rhombohedral AgAsS2 [No. 148] by r²SCANh -> heat of formation -0.19 eV atom⁻¹
rhombohedral CrCl3, double counting: following, kelvin: 600 by PBEsol+DMFT at 600 K, paramagnetic -> paramagnetic DFT+DMFT gap 1.9 eV, maximum persistent local magnetic moment along one axis in the paramagnetic state (DMFT) 3.0 Bohr magnetons, maximum DMFT instantaneous local moment √⟨m_z²⟩ 3.21 Bohr magnetons; vs measured: CrCl3 (R-3): optical gap 1.76 eV (single crystal, low-temperature absorbance)
tetragonal CoSb2O6 [No. 136] by r²SCAN+U -> volumetric mass density 6.50 g/cm3, signed distance to the hull of all other phases (positive above) -136 meV per atom
tetragonal cesium iron gold fluoride Cs2FeAuF6 [No. 123] by r²SCAN+U -> largest site-resolved magnetic moment 4.04 Bohr magnetons, magnetization 0.00 T, energy of the lowest non-ferromagnetic order relative to the ferromagnetic state -45 meV per magnetic atom
CsPtSn4 [I4/mcm] by r2SCAN -> average volume per atom 32.6 Å3/atom
Rb2GeBr6 [P-3m1] by r²SCAN+rVV10 -> average volume per atom 31.6 Å3/atom
orthorhombic lithium manganese oxide LiMnO2 [No. 62] by r²SCAN+U+rVV10 -> volumetric mass density 4.28 g/cm3, signed distance to the hull of all other phases (positive above) 59 meV per atom; vs measured: LiMnO2 (orthorhombic, Pmmn): density 4.2 g/cm³
orthorhombic IBr [No. 63] by HSE06 -> calculated band-gap energy 2.08 eV